## ZnCuY (space group No. 44)
DFT (r2SCAN) results
formation energy: -0.3 eV per atom

## Ra2PdPt (space group P-3m1)
DFT (r2SCAN) results
density: 9.55 g/cm³
energy above competing phases: -1 meV/atom
cohesive energy: 3.81 eV/atom
states at Fermi level: 0.21 per eV per atom

## NbS2Cl2 (space group No. 64), temperature: 300
Boltzmann equation in r2SCAN+rVV10 results
mean lattice thermal conductivity at 300 K by the Boltzmann equation in r2SCAN: 6.97 W/(m K)
lattice thermal conductivity in its worst direction at 300 K by the Boltzmann equation in r2SCAN: 1.38 W/(m K)
ratio of the lattice thermal conductivity in r2SCAN with dispersion forces at 300 K in the best direction to that in the worst: 8.5
mean width of the phonons, as a share of their frequency, in r2SCAN with dispersion forces at 300 K: 1.0 %
share of the lattice thermal conductivity that is tunnelling between modes at 300 K by the Boltzmann equation in r2SCAN: 2 %

## ScTl2LiCl6 (space group No. 148)
r2SCAN+rVV10 results
density: 4.57 g/cm³
energy above competing phases: -10 meV/atom
cohesive energy: 3.80 eV/atom
observed: ScTl2LiCl6 (phase not stated): density 4.43 g/cm³ (single crystal, undoped)

## Fe2OF3 (space group Amm2)
r2SCAN+U results
net magnetic moment: 0.2 μB per atom

## InRbH4 (space group No. 88)
r2SCAN+rVV10 results
net magnetic moment: 0.0 μB per atom

## 2H delafossite copper indium oxide
DFT (r2SCAN) results
volume: 14 Å³ per atom
observed: CuInO2 (R-3m): volume 13.60 Å³/atom (diffraction)

## Pb2Cs3I3Cl4 (space group No. 139)
hybrid DFT (HSE06) results
calculated band gap: 2.9 eV

## RhKAs (space group No. 129)
DFT (r2SCAN) results
plasma energy in r2SCAN: 2.90 eV
resistivity at 300 K of a square wire 8 nm wide in r2SCAN: 42.4 μΩ cm
phonon-limited resistivity at 77 K by Ziman's formula in r2SCAN: 6.88 μΩ cm
rise of the phonon-limited resistivity with temperature at 300 K in r2SCAN: 0.36 % per K
Drude lifetime of the electrons at 300 K in r2SCAN: 14.5 fs
ratio of the highest to the lowest resistivity by direction in r2SCAN: 13.53

## WRbSbO6 (space group No. 46)
hybrid DFT (HSE06) results
calculated least direct gap: 4.64 eV

## Li2KF3 (space group No. 189)
r2SCAN, of the electrons alone, at long wavelengths results
birefringence: 0.019
refractive index: 1.322

## GaBiO3 (space group No. 7)
DFT (r2SCAN) results
static dielectric constant: 33

## InCsSiS4 (space group No. 125)
r2SCAN+rVV10 results
volume: 30 Å³ per atom

## GaLa3O (space group No. 221)
DFT (PBEsol) results
density: 6.92 g/cm³
states at Fermi level: 0.60 per eV per atom

## YAgMgCl6 (space group P312)
r2SCAN+rVV10 results
volume: 25 Å³ per atom

## VTi6C (space group No. 160)
DFT (r2SCAN) results
net magnetic moment: 0.0 μB per atom